Calculated properties

| Crystal | Symmetry | System | Method | Remark | Result | expt. |
|---|---|---|---|---|---|---|
| ZnCd3SeTe3 | R3m | - | HSE06 hybrid DFT | - | unit-cell parameter a 4.489 Å; unit-cell parameter c 44.11 Å; D_calc 5.593 g/cm3; average nearest-neighbour interatomic distance 2.697 Å; smallest first-neighbour distance of cadmium 2.711 Å; maximum distance from Cd to its first-shell neighbors 2.836 Å | - |
| Ti4CN2O | P2/m | - | DFT (PBEsol) | - | lowest optical phonon frequency at Γ (imaginary shown as negative) 221.5 cm^-1; λ 0.440; electron MFP at room temperature 5.870 nm | - |
| Nb3CuO8 | C2/c | - | r2SCAN meta-GGA | - | volume 11.6 Å3/atom | Nb3CuO8 (P21/c): volume 11.67 Å³/atom (diffraction) |
| In2AlAg3Pd3Pt3 | Cmm2 | - | DFT-LDA | - | electronic DOS in a window of about ±0.4 eV centered on the Fermi energy 0.287 states/eV per atom | - |
| ordered SnS0.75Se0.25 | P4/mmm | - | DFT (PBEsol) | - | volume 24.3 Å3/atom | - |
| GaAlBaSe4 | Ama2 | -1.5% uniaxial strain parallel to [001] | r2SCAN meta-GGA | - | volume 29.1 Å3/atom | - |
| PbMg3Se4 | Pmmm | - | HSE06 hybrid DFT | - | theoretical minimum direct energy gap 1.971 eV; harmonic average of the effective mass of holes over crystal directions 0.269 mₑ | - |
| CsRb2ReO4 | I-4 | - | DFT (PBEsol) | - | lowest optical phonon frequency at Γ (imaginary shown as negative) 50.51 cm^-1; average ε∞ 3.325; direction-averaged n(0) 1.824; ne − no -0.038 | - |
| AlW | P4/nmm | constrained to the WSi lattice | sX-LDA | - | electronic DOS in a window of about ±0.2 eV centered on the Fermi energy 0.364 states/eV per atom; ⟨vF⟩ 5.939 10⁵ m/s | - |
| Pd2YLa | P4/mmm | constrained to the LaYAg2 lattice | r2SCAN meta-GGA | - | electronic DOS in a window of about ±0.2 eV centered on the Fermi energy 0.765 states/eV per atom; ⟨vF⟩ 4.879 10⁵ m/s; free-carrier plasma energy averaged over all directions 5.094 eV; in-plane Drude plasma frequency 5.161 eV; free-carrier plasma energy in the c direction 4.958 eV; product of resistivity and electron mean free path, averaged over directions 11.07 10⁻¹⁶ Ω m² | - |
| Ta2ScLuO8 | I-4m2 | - | DFT (PBEsol) | - | harmonic average of the effective mass of holes over crystal directions 1.482 mₑ; elastic tensor component C11 232.4 GPa; elastic tensor component C12 122.7 GPa; elastic tensor component C13 95.82 GPa; elastic tensor component C33 255.0 GPa | - |
| ordered TiSi0.5Sn0.5 | I-4m2 | - | DFT (PBEsol) | without LO-TO splitting | top zone-centre optical mode 304 cm^-1 | - |
| ordered Hf3Te0.5Se1.5 | Amm2 | - | DFT-LDA | doubtful: it includes the strain energy of another functional's geometry | ΔE_mix vs. I4/mmm Hf3Te2 and I4/mmm Hf3Se2 7.200 meV atom⁻¹ | - |
| Zn3S2Se | P3m1 | +3% biaxial strain in the (0001) plane | DFT (PBEsol) | - | volume 21.1 Å3/atom | - |
| FrCu3S2 | P-3m1 | - | TM | - | harmonic average of the effective mass of holes over crystal directions 0.608 mₑ | - |
| Ti3S4Te2 | P3m1 | - | HSE06+D3(BJ) | without LO-TO splitting | top zone-centre optical mode 410 cm^-1 | - |